First-principles data

FeAs2 (Pnnm), (100) surface, 13.1 Å film / DFT (PBEsol) (remark: doubtful) / work function Φ 4.76 eV
orthorhombic CoNi2Si6(001) slab (No. 71), 11.3 Å film / DFT-LDA / work function Φ 4.97 eV
tetragonal HfZr2N3(110) slab (No. 139), 9.2 Å film / r2SCAN meta-GGA / work function Φ 1.97 eV
PdNiInSb, (100) surface slab, about 7 Å thick (on the ordered crystal's own axes), with Au for the outermost In / DFT (PBEsol) / work function Φ 4.61 eV
2H-tantalum disulfide, 2D form, 3 layers / PBE+D3(BJ) / work function Φ 5.95 eV; vs measured: TaS2 (P63/mmc): work function 5.6 eV
orthorhombic Ta2VC3(001) slab (No. 71), 4.6 Å film / r2SCAN meta-GGA / work function Φ 4.14 eV
AuAg3, (0001) surface slab, about 10 Å thick, with In for the outermost Ag / DFT-LDA / work function Φ 4.30 eV
orthorhombic AuSn4(110) slab (No. 68), 5.7 Å film / DFT-LDA / work function Φ 4.49 eV
trigonal PtSeTe(11-20) slab (No. 156), 9.8 Å film / DFT (PBEsol) / work function Φ 4.75 eV
orthorhombic CoPtNi(010) slab (No. 44), 5.4 Å film / DFT (PBE) / work function Φ 4.96 eV
monoclinic TiSnS2Se2 (No. 6), 2D form, 3 layers / PBE+D3(BJ) (remark: doubtful) / work function Φ 5.92 eV
L10 PdPt(101) slab, 11.2 Å film / DFT (PBEsol) / work function Φ 5.57 eV
orthorhombic Mn2FeSn(100) slab (No. 40), 4.2 Å film / RPBE / work function Φ 4.08 eV
rock-salt hafnium carbide(110) slab, 6.5 Å film / DFT-LDA / work function Φ 3.62 eV; vs measured: HfC (Fm-3m): work function 4 eV
gold (Au), (111) surface slab, about 12 Å thick, with Cu for the outermost Au / DFT (PBE) / work function Φ 4.39 eV
rhombohedral ScNbPS2 (No. 160), 2D form, 1 layer / PBE+D3(BJ) (remark: doubtful) / work function Φ 6.31 eV
Cu2Sb-type manganese aluminum germanide(100) slab, 3.8 Å film / rVV10 / work function Φ 4.58 eV
Ti4CN3 (C2/m), (010) surface, 7.5 Å film / r2SCAN meta-GGA / work function Φ 3.24 eV
CuHFCl (R3m), sheet, 2 layers / r2SCAN+D3(BJ)-ATM (remark: doubtful) / work function Φ 9.22 eV
orthorhombic WZrSi2(010) slab (No. 26), 20.0 Å film / DFT (PBE) / work function Φ 3.46 eV
cobalt (Co), (0001) surface slab, about 14 Å thick, with Fe for the outermost Co / vdW-DF-C09 / work function Φ 4.88 eV
AuSn2 (Fm-3m), (111) surface, 11.5 Å film / revPBE / work function Φ 4.01 eV
rock-salt InN (Fm-3m), (110) surface, 9.8 Å film / DFT (PBE) / work function Φ 4.50 eV
Ta3NbC4 (C2/m), (010) surface, 7.9 Å film / r2SCAN meta-GGA / work function Φ 3.86 eV